When hexagonal GaN(10-10) (5.5 Å thick layer) is calculated with DFT-PBEsol, the electron affinity (EA) is 3.9 eV. When it is measured, the electron affinity is 4.06 eV ((10-10) face, scanning tunnelling spectroscopy in vacuum).
We ran PBE+D3(BJ) on a two-dimensional structure of titanium rhodium chloride (TiRhCl6) in C2 (2-layer slab) and found that its electron affinity (EA) is 5.3 eV.